Simulation summary

Q: What does DFT-r2SCAN give for orthorhombic ZrSr11Ba24O36 (#47)?
A: The formation energy from the elements is -2.81 eV per atom.

Q: What does G₀W₀@r2SCAN give for orthorhombic Ge4Se3S (#31) (start: r²SCAN)?
A: The minimum over k of Ec(k) − Ev(k) in r2SCAN-based G0W0 is 1.16 eV and the difference between the direct and fundamental band gaps (G0W0 from r2SCAN) is 0.00 eV.

Task: estimate the DFT-r2SCAN result for orthorhombic TaCu2RbTe4 (#40).
Answer: bulk elastic modulus 19 GPa

Q: What does DFT-r2SCAN give for tetragonal TaZr2Si2 (#127)?
A: The α²F-weighted log-average phonon energy from r2SCAN is 22.2 meV and the electron–phonon coupling constant times mean square phonon energy in r2SCAN is 123 meV².

Q: What does DFT-PBEsol give for CoNiAs2 (P-3m1)?
A: The shear modulus μ is 63 GPa and the modulus of elasticity in tension is 169 GPa.

Task: estimate the DFT-r2SCAN result for interstitial H in Ti4TaC4 (I4/m) (remark: in a cell of 18 atoms).
Answer: Eb of one added H atom 0.60 eV and volume change on inserting one H atom -0.1 Å^3

Q: What does DFT-r2SCAN give for orthorhombic osmium disilicide (#64)?
A: The ε∞ (r2SCAN) is 15.35.

Q: What does DFT-r2SCAN give for a monoclinic Bi2P4O13(001) slab (#15)?
A: The specific surface energy is 0.32 J m-2.

Task: estimate the DFT-PBEsol result for cubic ZnPt6Sb (#225).
Answer: mean atomic volume 15.4 Å³ per atom

Task: estimate the r2SCANh result for rhombohedral Ga15BAs12P4 (#160).
Answer: mean atomic volume 21.3 Å³ per atom

Q: What does DFT-r2SCAN give for an orthorhombic Ti2HfO6(110) slab (#60)?
A: The specific surface energy is 1.12 J m-2.

Task: estimate the DFT-r2SCAN result for β-strontium aluminate (#173).
Answer: mass density 3.55 g/cm³, signed distance to the hull of all other phases (positive above) 7 meV atom⁻¹ and cohesive energy Ec 6.22 eV per atom

Task: estimate the rev-vdW-DF2 result for cubic SbSi15F64 (#215).
Answer: mean atomic volume 16.3 Å³ per atom

Task: estimate the DFT-r2SCAN result for a tetragonal NbHf2Ge2(111) slab (#127).
Answer: specific surface energy 2.10 J m-2

Q: What does DFT-r2SCAN give for a monoclinic NbSi15B8P8(11-2) slab (#5) (remark: may be polar)?
A: The specific surface energy is 1.60 J m-2.

Q: What does DFT-r2SCAN give for V2Cr2C3 (Cmcm) (no spin)?
A: The mean atomic volume is 9.1 Å³ per atom.

Task: estimate the DFT-r2SCAN result for a tetragonal CrGeO4(110) slab (#109).
Answer: WF 7.04 eV

Task: estimate the DFT-HSE06 result for MgTe (F-43m).
Answer: theoretical direct band gap 3.32 eV
Experiment gives it a band gap of 3.6 eV.

Q: What does DFT-r2SCAN give for Ba6Sm2CoAl3O15 (Cc) (remark: 4f moments left out)?
A: The magnetization M is 0.00 Bohr magnetons per atom.

Q: What does DFT-r2SCAN give for rhombohedral ZnPd4 (#166)?
A: The bulk elastic modulus is 171 GPa.

Task: estimate the DFT-r2SCAN result for monoclinic PtTi2Si2 (#12).
Answer: mass density 7.63 g/cm³, signed distance to the hull of all other phases (positive above) 85 meV atom⁻¹, cohesive energy Ec 5.74 eV per atom and density of states at the Fermi level 0.58 per eV per atom

Task: estimate the DFT-HSE06 result for triclinic CuC3N7H4 (#2).
Answer: theoretical direct band gap 2.62 eV

Task: estimate the DFT-r2SCAN result for La2Ir7 (R-3m).
Answer: theoretical band gap Eg 0.00 eV

Q: What does DFT-r2SCAN give for the (0001) surface of Rh3BSb (P63/mmc)?
A: The specific surface energy is 1.46 J m-2.